First-principles data

Crystal & Space group & Functional & Remark & Result & measured \\
\hline
Heusler SnMnNi2 & Fm-3m, #225 & DFT (PBEsol) & - & lattice constant a 5.963 Å & a = 6.045 Å (D0_3) \\
Ag5SbS4 & Cmc21 & SCAN & - & computed band gap 0.92 eV & band gap 1.6 eV (stephanite) \\
szomolnokite (FeSO4·H2O) & C2/c & revPBE & - & formation energy -1.04 eV/atom & formation enthalpy -1243 kJ/mol for FeH2SO5, or -1.432 eV/atom (298.15 K, compiled experimental value) \\
GaYBa2Te5 & Cmc21, #36 & HSE06+D3 & - & computed least direct gap 1.00 eV & band gap 1.08 eV (powder, diffuse reflectance) \\
natisite-type TiLi2GeO5 & - & DFT (PBEsol) & - & lattice constant a 6.604 Å; lattice constant c 4.427 Å & a = 6.611, c = 4.437 Å (X-ray powder diffraction) \\
hexagonal pentatitanium trisilicide & - & rev-vdW-DF2 & - & formation energy -0.77 eV/atom & formation enthalpy -592 kJ/mol (high-temperature direct synthesis calorimetry) \\
L12 PtFe3 & - & vdW-DF-cx & - & spin moment of Fe 2.68 μB; spin moment of Pt 0.39 μB & ordered moment 2.7 μB (for Fe), ordered moment 0.5 μB (ordered fcc, for Pt) \\
LiIO3 & P63 & HSE06 hybrid DFT & - & computed least direct gap 5.48 eV & - \\
RbH3Se2O6 & P212121, #19 & vdW-DF3-opt2 & - & volume 13.4 Å³/atom & volume 13.84 Å³/atom (diffraction) \\
CdCeCsSe3 & Cmcm, #63 & optB86b-vdW & - & volume 32.6 Å³/atom & volume 32.91 Å³/atom (153 K, diffraction) \\
pyrite FeS2 & Pa-3 & AM05 & - & bulk modulus 183 GPa & bulk modulus 143 GPa (pyrite, from single-crystal elastic constants) \\
barium nickel tantalate & P-3m1, #164 & PBE+D3 & of the electrons alone, at long wavelengths & refractive index 2.32; birefringence 0.00660 & - \\